Computed values

[HSE06@PBE] zirconium platinum germanide ZrPtGe (F-43m), at 3 GPa: calculated band gap = 1.48 eV
[GGA-PBEsol] ThCr2Si2-type BaPd2As2: calculated band gap = 0.00 eV [lab value: band gap = 0 eV (a metal, no gap)]
[GGA-PBEsol] zinc-blende ZnO, +2.4% [110] uniaxial strain: calculated band gap = 0.55 eV [lab value: unstrained ZnO (zinc blende, F-43m): band gap = 3.27 eV]
[HSE] half-Heusler YNiBi: calculated band gap = 0.32 eV
[GGA-PBEsol] B2PSb (P-4m2), at 6 GPa: calculated band gap = 0.43 eV
[LDA] titanium nickel silicide TiNiSi (F-43m), at 15 GPa: calculated band gap = 0.86 eV
[LDA] Y-Pd-Sn compound YPd2Sn (Fm-3m): calculated band gap = 0.00 eV [lab value: band gap = 0 eV (D0_3 (BiF3 type), a metal, no gap)]
[PBE0] ordered AlAs0.25P0.75 (P-4m2): calculated band gap = 2.84 eV